rhombohedral TiSrO3 (space group R-3c) by DFT-r2SCAN => mean electron mass 0.71 electron masses [measured: TiSrO3 (Pm-3m): electron mass 1.5 mₑ (a cyclotron mass, at a low temperature, by quantum oscillations, on electron-doped single crystals)]
39H-SiC by DFT-r2SCAN => mean electron mass 0.52 electron masses [measured: SiC (alpha, wurtzite, P63mc): electron mass 0.6 m_e (300 K)]
hexagonal V3Ca5O13 (space group P6_3/m) by DFT-r2SCAN => mean electron mass 13.00 electron masses
orthorhombic Ba4GeSiS8 (space group Pmc2_1) by r2SCAN+rVV10 => mean electron mass 0.80 electron masses
monoclinic OsY2NaO6 (space group P2_1/c) by DFT-r2SCAN => mean electron mass 6.50 electron masses
MgCdSeS (space group P3m1) by r2SCAN+rVV10 => mean electron mass 0.19 electron masses
monoclinic ZrCr2Ba3O9 (space group C2) by r2SCAN+U => mean electron mass 18.00 electron masses
monoclinic Au2NaF7 (space group C2/c) by DFT-r2SCAN => mean electron mass 6.80 electron masses
tetragonal SrSe2 (space group I4/mcm) by r2SCAN+rVV10 => mean electron mass 0.46 electron masses
orthorhombic (NH4)4P4S8·2H2O (space group Pbam) by r2SCAN+rVV10 => mean electron mass 3.00 electron masses
monoclinic SnCoLi2O4 (space group C2) by r2SCAN+U => mean electron mass 0.43 electron masses
chalcopyrite-type FeAgS2 by DFT-r2SCAN => mean electron mass 1.40 electron masses
CaAl2Si6O16 (space group P1) by DFT-r2SCAN => mean electron mass 0.58 electron masses
trigonal Mn2TlRbBr8 (space group P-3) by r2SCAN+U+rVV10 => mean electron mass 0.63 electron masses
orthorhombic PdZnP2O7 (space group Imma) by DFT-r2SCAN => mean electron mass 2.20 electron masses
monoclinic AcBa2NaTe4 (space group P2/m) by r2SCAN+rVV10 => mean electron mass 0.42 electron masses
K2Zr(NH2)6 (space group R-3c) by DFT-r2SCAN => mean electron mass 1.30 electron masses
monoclinic YTm2K3Se6 (space group C2/m) by r2SCAN+rVV10 => mean electron mass 0.52 electron masses
orthorhombic In2Ba3Sb4 (space group Pnnm) by r2SCAN+rVV10 => mean electron mass 0.13 electron masses
rhombohedral MoNiF6 (space group R-3) by r2SCAN+U => mean electron mass 30.00 electron masses
rhombohedral UYO4 (space group R-3m) by r2SCAN+U => mean electron mass 12.00 electron masses
orthorhombic CuLuBaTe2Se (space group Cmcm) by r2SCAN+rVV10 => mean electron mass 0.44 electron masses
orthorhombic NbCsB2O6 (space group Pmn2_1) by DFT-r2SCAN => mean electron mass 1.10 electron masses
rhombohedral ordered Sr0.75Ca0.25I2 (space group R-3m) by r2SCAN+rVV10 => mean electron mass 0.67 electron masses